Computed values

| Compound | Symmetry | System | Functional | Remark | Result | experimental value |
|---|---|---|---|---|---|---|
| TaSi5C5Sn | P3m1, no. 156 | - | LDA | doubtful: it includes the strain energy of another functional's geometry | formation energy per atom 0.2 eV per atom | - |
| YI | P-3m1, no. 164 | - | vdW-DF-cx | - | lowest zone-center optical phonon frequency (negative if imaginary) 36.22 cm-1 | - |
| KBiO2 | R-3m, no. 166 | at 5 GPa | r2SCAN+D3(BJ) | - | volume 16 Å3/atom | KBiO2 (C2/c) at ambient pressure: volume 18.92 Å³/atom (diffraction) |
| CoNi7SiGe7 | Cm, no. 8 | +2.25% biaxial strain in the (100) plane, other dimensions held | PET-OMat-S (machine-learned potential) | - | strain energy per atom 10.88 meV per atom; direction-averaged in-plane stress σip (positive for tension) 5.466 GPa | - |
| 2H-SiC | P63mc | started as wurtzite | PBEsol | - | total energy with respect to the P63mc structure 4.21 meV per atom | - |
| Ti3V2CN4 | R3m, no. 160 | - | PET-MAD-S 1.6 (machine-learned potential) | - | volume 9 Å3/atom | - |
| Y2GeSiO7 | Cm, no. 8 | -1.5% uniaxial strain along [001] | PBE | doubtful | hole effective mass mh* harmonically averaged over directions 2.885 m₀ | - |
| Pb2ScNbO6 | Pmm2, no. 25 | - | PBE | doubtful | CBM effective mass 0.93 m₀ | - |
| InGa3Sb4 | P3m1 | -3% biaxial strain in the (0001) plane | PET-OMat-S (machine-learned potential) | - | strain energy per atom 17.12 meV per atom; direction-averaged in-plane stress σip (positive for tension) -3.001 GPa | - |
| ScCrMn | Amm2, no. 38 | - | PBE | - | magnetization M 0.0 Bohr magnetons per atom | - |
| GeSi3C3Sn | Pmm2, no. 25 | - | PET-OMAD-S (machine-learned potential) | - | volume 14 Å3/atom | - |
| La3AlO6 | P3m1, no. 156 | - | HSE06@PBE | - | calculated band-gap energy 3.8 eV | - |
| ReSn2S3Se3 | P3m1, no. 156 | - | rev-vdW-DF2 | - | volume 23 Å3/atom | - |
| CoAgAl | I4mm, no. 107 | +0.8% uniaxial strain along [001] | PBE | doubtful | average DOS within approximately ±0.2 eV of the Fermi level 0.494 states/eV per atom | - |
| Mg8S7Se | P3m1, no. 156 | -1% uniaxial strain along [0001] | HSE06@PBE | - | calculated lowest direct bandgap 3.794 eV | - |
| FeB2 | Pnma, no. 62 | +1% biaxial strain in the (010) plane | PBEsol | - | strain energy per atom 2.991 meV per atom; direction-averaged in-plane stress σip (positive for tension) 6.811 GPa | - |
| HfZrGe2O8 | C222 | - | CHGNet 0.3.0 (machine-learned potential) | - | lowest zone-center optical phonon frequency (negative if imaginary) 70.23 cm-1 | - |
| MgZnO2 | R-3m | - | MACE-MPA-0 (machine-learned potential) | - | total energy with respect to the Cm structure 38.95 meV per atom | - |
| CuSn2 | I4/mmm, no. 139 | - | PBEsol | - | formation energy per atom 0.1 eV per atom | - |
| Co3NiSi8 | Pmmm, no. 47 | - | PBE | - | average DOS within approximately ±0.4 eV of the Fermi level 0.265 states/eV per atom | - |
| Tl3AsSe2S | Cm | +0.8% uniaxial strain along [001] | PBEsol | - | hole effective mass mh* harmonically averaged over directions 0.447 m₀ | - |
| LiCo3O6 | C2/m, no. 12 | +1% biaxial strain in the (001) plane | PBEsol | - | magnetization M 0.2 Bohr magnetons per atom | - |
| RbLuAg8Sb4 | C2/m, no. 12 | - | PBE | - | formation energy per atom -0.1 eV per atom | - |
| galena (PbS) | - | - | GW (G0W0 from PBE) | - | calculated band-gap energy 0.8 eV | band gap 0.41 eV (bulk) |
| In2Al4P3As3 | Cm, no. 8 | - | PBEsol | - | formation energy per atom -0.4 eV per atom | - |
| PbGe | F-43m, no. 216 | - | LDA | - | volume 31 Å3/atom | - |
| RuPtNi2Ge4 | Pm, no. 6 | - | PET-OMat-S (machine-learned potential) | - | formation energy per atom -0.3 eV per atom | - |
| InFe2GaO6 | P-3m1, no. 164 | spins alternating (0001) planes | PBEsol | - | average DOS within approximately ±0.2 eV of the Fermi level 0.638 states/eV per atom; largest local magnetic moment (spin contribution) 2.337 Bohr magnetons; energy relative to the ferromagnetically initialized state 3.20 meV per Fe atom | - |
| BePbF4 | Pnma, no. 62 | at 2 GPa | HSE06@PBE | - | calculated band-gap energy 6.6 eV | - |
| cubic GeSe | - | - | vdW-DF2 | - | calculated lowest direct bandgap 0.600 eV | GeSe (Pnma): smallest direct gap 1.15 eV (single crystal, room-temperature absorption) |
| AlF3 | Pm-3m, no. 221 | started as R32 | PBE | - | lowest zone-center optical phonon frequency (negative if imaginary) 212.5 cm-1; average high-frequency dielectric constant 1.901 | - |
| Y3AlO6 | Cm, no. 8 | -1.2% biaxial strain in the (001) plane | PBEsol | - | lattice parameter a 13.04 Å; lattice constant b 3.415 Å; unit cell dimension c 6.131 Å; density ρ 4.743 g/cc; nearest-neighbor distance averaged over all atoms 2.006 Å; shortest Y–neighbor distance in the first coordination shell 2.111 Å | - |